Simulation summary

| crystal | symmetry | case | functional | cell volume per atom [A^3/atom] | experimental value |
|---|---|---|---|---|---|
| rhombohedral Al₂BInP₄ | R3m, no. 160 | - | r²SCAN+D3(BJ)-ATM | 19.4 | - |
| hexagonal AlInO₂ | P6₃/mmc, no. 194 | - | PBEsol | 11.7 | - |
| anatase HfO₂ | I4₁/amd, no. 141 | - | optB88-vdW | 13.9 | HfO2 (P21/c): volume = 11.53 Å³/atom (diffraction) |
| Pb3ZrNb2O9 | P4/mmm | +1% biaxial strain in the (001) plane | r2SCAN | 13.9 | - |
| orthorhombic GeSi | Iba2, no. 45 | (001) biaxial strain, ε = +1.2% | GFN1-xTB (tight binding) | 21.7 | - |
| orthorhombic NbP₂Ta | Imm2, no. 44 | - | LDA | 15.3 | - |
| cubic Cd₃Pd | Pm3̄m, no. 221 | - | PW91 | 19.3 | - |
| orthorhombic Ge₂O₈SiSn | Imm2, no. 44 | at 4 gigapascals | LDA | 9.3 | - |
| Ag4PdNiSn2 | Pm | +2% biaxial strain in the (001) plane | SevenNet-0 (machine-learned potential) | 17.8 | - |
| monoclinic O₅SnW | Pm, no. 6 | (010) biaxial strain, ε = +0.75% | r2SCAN | 13.8 | - |
| rhombohedral Ba₂LaO₆Ta | R3̄, no. 148 | uniaxial strain ∥ [0001]: -1.5% | PBE | 16.5 | - |
| Li2Mn3NbO8 | Cc | - | PBE+U | 10.9 | - |